Relaxed structures from a DFT study of GaN (P63mc) with Zr on 2.78% of the Ga sites (1.2×10²¹ cm⁻³); periodic array of neutral dopants, at the undoped r2SCAN lattice

They can include metastable forms, forms that only their symmetry keeps from distorting, and reference structures, such as a clean host or a free molecule. Many lattices were held, and may come from another functional.

A doped cell (35 Ga, 36 N and 1 Zr atoms), relaxed in r2SCAN on the undoped crystal's lattice:
72
Lattice="4.7758 -8.2719 0 -4.7758 -8.2719 0 0 0 -10.3689" pbc="T T T"
Ga 0.001 -9.191 -10.366
Ga 0.001 -3.677 -10.368
Ga 0.001 -14.706 -10.347
N 0.001 -14.706 -8.363
N -1.602 -11.943 -8.422
N 1.604 -11.943 -8.422
N -3.183 -9.204 -8.422
N 0.001 -9.191 -8.414
N 3.185 -9.204 -8.422
N -1.58 -6.428 -8.422
N 1.582 -6.428 -8.422
N 0.001 -3.677 -8.415
Ga 0.001 -12.828 -7.824
Ga -1.59 -10.11 -7.782
Ga 1.591 -10.11 -7.782
Ga -3.148 -7.373 -7.824
Ga 0.001 -7.355 -7.782
Ga 3.15 -7.373 -7.824
Ga -1.588 -4.594 -7.779
Ga 1.59 -4.594 -7.779
Ga 0.001 -1.843 -7.779
N 0.001 -12.762 -5.858
N -3.092 -7.406 -5.858
N 3.093 -7.406 -5.858
N -1.586 -10.107 -5.83
N 1.587 -10.107 -5.829
N 0.001 -7.36 -5.829
N -1.594 -4.598 -5.822
N 1.596 -4.598 -5.822
N 0.001 -1.835 -5.822
Zr 0 -14.706 -5.223
Ga -1.619 -11.912 -5.173
Ga 1.62 -11.912 -5.173
Ga -3.165 -9.234 -5.173
Ga 0.001 -9.192 -5.181
Ga 3.167 -9.234 -5.173
Ga -1.546 -6.429 -5.173
Ga 1.547 -6.429 -5.172
Ga 0.001 -3.677 -5.183
N 0.001 -14.706 -3.163
N -1.59 -11.95 -3.226
N 1.592 -11.95 -3.226
N -3.184 -9.19 -3.226
N 0.001 -9.192 -3.233
N 3.185 -9.19 -3.226
N -1.593 -6.435 -3.226
N 1.594 -6.435 -3.225
N 0.001 -3.677 -3.234
Ga -1.587 -10.108 -2.584
Ga 1.588 -10.109 -2.584
Ga 0.001 -7.358 -2.584
Ga -1.587 -4.594 -2.587
Ga 1.588 -4.594 -2.587
Ga 0.001 -1.844 -2.587
Ga 0.001 -12.838 -2.548
Ga -3.157 -7.369 -2.548
Ga 3.158 -7.369 -2.548
N 0.001 -12.867 -0.61
N -1.589 -10.109 -0.639
N 1.591 -10.109 -0.639
N -3.182 -7.354 -0.61
N 0.001 -7.356 -0.639
N 3.184 -7.354 -0.61
N -1.59 -4.595 -0.64
N 1.591 -4.595 -0.64
N 0.001 -1.841 -0.64
Ga -1.601 -11.943 -0.001
Ga 1.603 -11.943 -0.001
Ga -3.183 -9.203 -0.001
Ga 3.185 -9.203 -0.001
Ga -1.581 -6.428 -0.001
Ga 1.583 -6.428 -0.001
